Calculated properties

Compound; Symmetry; Case; experiment; Method; Remark; Result
Bi6 S2 Se1 Te6; -; 2D sheet; -; GGA-PBEsol; -; ionisation energy 5.4 eV
Al4PN3; P-43m; -; -; GGA-PBE; -; "v_L (polycrystal) 9.301 km/s; polycrystalline shear wave velocity 5.288 km/s; Θ_D (elastic) 744.9 K"
gamma-LiAlO₂; -; (001) facet, 9.4 Å film; -; GGA-PBEsol; -; "average nearest-neighbour interatomic distance 1.764 Å; distance between the top and bottom atomic planes of the slab 8.013 Å; minimum nearest-neighbour distance 1.669 Å"
Bi1 Sb1 Te3; Cm; -; Bi1 Sb1 Te3 (alloy, R-3m): highest zone-centre phonon = 155.5 cm⁻¹ (Raman); SevenNet-0+D3(BJ) (machine-learned potential); without LO-TO splitting; maximum zone-center phonon frequency (no LO-TO splitting) 157 cm^-1
beta-LiPb; -; (110) facet, 9.9 Å film; -; GGA-PBEsol; -; surface energy 0.6 J/m2
Ga3 In1 N4; P6₃mc; neutral vacant N site (VN) (site 2 of 2), 32-atom cell; -; GGA-PBE; -; "average nearest-neighbor outward relaxation at the defect site -0.051 Å; maximum change in position of a host atom 0.295 Å"
B2 Co1 Ni1; Amm2; (010) facet, 4.3 Å film; -; r²SCAN; -; WF 4.8 eV
Hg3 S2 Se1; I-4m2; (100) facet, 6.3 Å film; -; GGA-PBEsol; -; theoretical lowest direct bandgap 0.702 eV
Hg1 Mg3 O6 Zn2; C2; (100) facet, 9.8 Å film; -; PBE0+D4; -; ionisation energy 7.3 eV
Al1 Ga1 In1 N3; Cm; (010) facet, 14.7 Å film; -; r2SCAN+rVV10; -; ionisation energy 5.4 eV
Al1 As2 Ga1; -; (11-20) slab, about 10 Å thick ({110} on the underlying cubic axes), with Sb for the outermost As; -; PBE0@PBE; -; ionisation energy 5.3 eV
Sr2H2BrCl; P4mm; -; -; WC; -; electron band mass 0.55 m₀